DFT results

With PBEsol, we obtain for orthorhombic I3 Rb2 Tl1 in Immm (+1.5% (001) biaxial strain, out-of-plane dimension fixed) (remark: without LO-TO splitting) a highest phonon wavenumber at q = 0 (without LO–TO splitting) of 80 cm-1. With PBEsol, we obtain for SrTiF6 in R-3 (remark: without LO-TO splitting) a highest phonon wavenumber at q = 0 (without LO–TO splitting) of 631 cm-1. With PBEsol, we obtain for tetragonal C5 Si4 Sn1 in I-4m2 (remark: without LO-TO splitting) a highest phonon wavenumber at q = 0 (without LO–TO splitting) of 874 cm-1. Calculations on tetragonal lanthanum orthoantimonate (LaSbO4) in I4_1/a with r²SCAN+D3(BJ)-ATM (remark: without LO-TO splitting) yield a highest phonon wavenumber at q = 0 (without LO–TO splitting) of 742 cm-1. With HSE06, we obtain for tetragonal Al1 Au1 S4 Sn1 in I-4 (remark: without LO-TO splitting) a highest phonon wavenumber at q = 0 (without LO–TO splitting) of 445 cm-1. With HSE06, we obtain for TaN in P-62m (-0.8% biaxial strain in the (0001) plane) (remark: without LO-TO splitting) a highest phonon wavenumber at q = 0 (without LO–TO splitting) of 732 cm-1. With rVV10, we obtain for 3R-niobium disulfide (+4.5% shear, axes [11-20] and [0001]) (remark: without LO-TO splitting) a highest phonon wavenumber at q = 0 (without LO–TO splitting) of 370 cm-1. As measured, unstrained NbS2 (3-layer polytype, R3m) has a highest zone-centre phonon of 450 cm⁻¹ (Raman spectroscopy). With LDA, we obtain for 2H-SnS2 in P-3m1 (remark: doubtful: it relaxed to a cell whose proportions differ from the given one's by over 8%; without LO-TO splitting) a highest phonon wavenumber at q = 0 (without LO–TO splitting) of 335 cm-1. As measured, SnS2 (P-3m1) has a highest zone-centre phonon of 339 cm⁻¹ (single crystal, room-temperature far-infrared reflectivity). Calculations on Ti2PtAl3 in Cmmm with r2SCAN (remark: without LO-TO splitting) yield a highest phonon wavenumber at q = 0 (without LO–TO splitting) of 361 cm-1. With r²SCAN+D4, we obtain for LaInF6 in Fm-3m (remark: without LO-TO splitting) a highest phonon wavenumber at q = 0 (without LO–TO splitting) of 594 cm-1. Calculations on tetragonal Cu1 In4 Ni1 in P4/mmm (under 3 GPa) with r2SCAN (remark: without LO-TO splitting) yield a highest phonon wavenumber at q = 0 (without LO–TO splitting) of 207 cm-1. Calculations on tetragonal Co1 Mn1 Se4 Zn2 in P-42m (+1.5% axial strain along [001] at fixed cross-section) with MACE-MPA-0 (machine-learned potential) (remark: doubtful: it relaxed to a cell whose proportions differ from the given one's by over 8%; without LO-TO splitting) yield a highest phonon wavenumber at q = 0 (without LO–TO splitting) of 198 cm-1.